[PET-OMAD-S (machine-learned potential)] Mo2GaC MAX phase [P63/mmc]: volume = 13 Å³/atom
[HSE06] Ag4 Be2 Ge1 Se8 Si1 [Amm2, #38]: calculated smallest direct gap = 1.071 eV
[HSE06] Cd1 Mg3 N2 O1 [P4/mmm, #123] (remark: doubtful): hole mass (harmonic mean over directions) = 1.069 m_e
[BEEF-vdW] Co2 Ir1 Ni8 [C2/m, #12]: density of states within about 0.4 eV of the Fermi level = 1.298 states/eV per atom, spin polarisation near the Fermi level = -50.88 %, largest spin moment on one atom = 1.757 μB
[HSE06] paraelectric PbBi2Ta2O9: calculated smallest direct gap = 3.966 eV, median energy of the optical transitions = 7.491 eV
[PET-OMat-S (machine-learned potential)] H5 K2 Sc1 [P4/mmm, #123]: formation energy = -0.3 eV/atom
[r2SCAN] In4Al2N3As3 [P3m1]: formation energy = -0.2 eV/atom
[BLYP] wolframite-type FeVO4 [P2/c]: largest spin moment on one atom = 3.862 μB; vs lab value: FeVO4 (P-1): ordered moment 4.51 μB (for Fe, the largest of three sites, along the ellipse's major axis, at 2 K, by neutron diffraction)
[GAM] HfSiO4 [I41/amd], +0.5% uniaxial strain along [001]: volume = 11 Å³/atom; vs lab value: unstrained HfSiO4 (I41/amd): volume 10.73 Å³/atom (diffraction)
[vdW-DF3-opt2] Ba2Zn7Cd [P-4m2]: density of states within about 0.2 eV of the Fermi level = 0.707 states/eV per atom
[PBEsol] NiCo2S4 (nickel cobalt sulfide) [Fd-3m, #227]: volume = 14 Å³/atom
[N12] In1 N2 Sc1 [P3m1, #156]: calculated band gap = 0.9 eV